Calculated properties

Crystal, Space group, System, Theory, Result, expt.
CeN, Fm-3m, -, LDA (VWN)+SOC, computed band gap 0.0 eV, "band gap 0 eV (a metal, no gap)"
trigonal LaScO3, P3m1, on the lattice of LaLuO3, PBEsol, average electron effective mass 1.73 m_e, -
tetragonal ordered In0.125Al0.875, P4/mmm, -, PET-OMAD-S (machine-learned potential), enthalpy of formation 0.1 eV per atom, -
monoclinic TiSn3S4Se4, C2/m, +1.2% uniaxial strain along [001], PET-OMat-S (machine-learned potential), energy relative to the unstrained structure 0.670 meV atom⁻¹; uniaxial normal stress (compression negative) 0.720 GPa, -
tetragonal GeWO5, I4mm, -, SevenNet-l3i5 (machine-learned potential), V/N 17 A^3/atom, -
tetragonal ordered AgI0.5Br0.5, P4/nmm, -, PET-MAD-S 1.6 (machine-learned potential), enthalpy of formation -0.5 eV per atom, -
Ga2Al3As5, R3m, -, PBE, average electron effective mass 0.06 m_e, -
AgCrP2Se6, -, "nanosheet, +3.6% uniaxial strain in its plane, at right angles to a shortest lattice vector", LDA, maximum atom-resolved spin moment 3.194 μ_B, -
ScGaN2, P4/mmm, -, HSE06, computed band gap 0.7 eV, -
In5GaP6, P-4m2, -, PET-OMat-S+D3(BJ) (machine-learned potential), C44 44.24 GPa, -
TbAs, Fm-3m, -, PBEsol, DOS within ~0.2 eV of EF 3.026 states/eV per atom; ⟨vF⟩ 0.484 10⁵ m/s; spin polarization near EF -95.66 %; maximum atom-resolved spin moment 5.801 μ_B, "ordered moment 7.7 μB (powder, for Tb, neutron diffraction)"
trigonal GeBi3SbSe7, P3m1, -, r2SCAN+rVV10, V/N 27 A^3/atom, -
monoclinic ordered Ge0.25Si0.75O2, C2, -, MACE-MPA-0 (machine-learned potential), enthalpy of formation -2.7 eV per atom, -
CaLaMn2O6, Fm-3m, -, PBEsol, mass density 5.857 g/cm^3; ⟨dNN⟩ 2.053 Å; cell parameter a 7.585 Å; mean Mn-site bond distance (CN = 6) 1.896 Å, "La0.5Ca0.5MnO3 (alloy, orthorhombic perovskite, Pnma): density 5.69 g/cm³ (powder XRD Rietveld)"
Nb2CN, C2/m, +1.5% uniaxial strain along [100], PET-MAD-S 1.6 (machine-learned potential), energy relative to the unstrained structure 2.945 meV atom⁻¹; uniaxial normal stress (compression negative) 5.511 GPa, -
ZrC, Fm-3m, on the lattice of TiC, PBEsol, DOS within ~0.2 eV of EF 0.127 states/eV per atom, -
Nb2AsP, Imm2, +1% biaxial strain in the (001) plane, PBE, maximum first-shell bond length around arsenic 2.635 Å; ε⊥ (normal to the (001) plane) -0.923 %, -
orthorhombic ordered Sn0.25Ge0.25Si0.5O2, Imm2, -1% biaxial strain in the (010) plane, BLYP, computed band gap 2.8 eV, -
trigonal IrPtCo2Cu2, P3m1, "+1.5% uniaxial strain along [0001], other dimensions held", PBEsol, DOS within ~0.4 eV of EF 1.022 states/eV per atom; spin polarization near EF -46.04 %; maximum atom-resolved spin moment 1.758 μ_B; energy relative to the unstrained structure 3.105 meV atom⁻¹; uniaxial normal stress (compression negative) 5.371 GPa, -
monoclinic Ti2VMoN4, Cm, -, PET-MAD-S 1.6 (machine-learned potential), lowest zone-center optical phonon frequency (negative if imaginary) 166.3 cm⁻¹, -
tetragonal ordered PbS0.2Te0.8, I4/mmm, +2% biaxial strain in the (001) plane, HSE06, computed band gap 0.9 eV, -
cubic GaSn, Pm-3m, -, SevenNet-0 (machine-learned potential), total energy with respect to the Imm2 structure 7.60 meV atom⁻¹, -
SrAg5, P6/mmm, -, MS2, DOS within ~0.2 eV of EF 0.406 states/eV per atom, -
cubic Ni3Sn, Fm-3m, -, PBE, V/N 13 A^3/atom, volume 13.37 Å³/atom (diffraction)